Calculations on Tl2WCl6(110) surface (Fm-3m, no. 225) (7.1 Å thick layer) with DFT-PBE yield a work function of 4.62 eV. With DFT (r2SCAN), we obtain for the (10-10) surface plane of actinium nitride (AcN) (P6_3mc, no. 186) (3.7 Å thick layer) an IP of 1.94 eV. With PET-OMAD-S (machine-learned potential), we obtain for Ag4CaCdN2I2 (I4/mmm, no. 139) a heat of formation of -0.01 eV/atom. With DFT (r2SCAN), we obtain for antiferrodistortive STO a cell volume per atom of 11.9 Å^3/atom. In the lab, it shows a volume of 11.84 Å³/atom (diffraction). Calculations on GeSb2STe3 (R3m, no. 160) with vdW-DF-cx yield a heat of formation of -0.17 eV/atom. With PET-OMat-S (machine-learned potential), we obtain for ordered W0.5Mo0.5(010) surface (Cmmm, no. 65) (4.4 Å thick layer) a surface energy per unit area of 2.85 J m⁻². Calculations on cubic aluminum antimonide(110) surface (13.1 Å thick layer) with HSEsol yield an EA of 4.12 eV. Measurements on it find an electron affinity of 3.6 eV ((110) face, photoelectric threshold minus the band gap). With DFT-PBEsol, we obtain for calcium orthostannate (Ca2SnO4) (Pbam, no. 55) a cell volume per atom of 12.9 Å^3/atom. When Ca2SnO4 (Pbam) is measured, the volume is 13.02 Å³/atom (diffraction).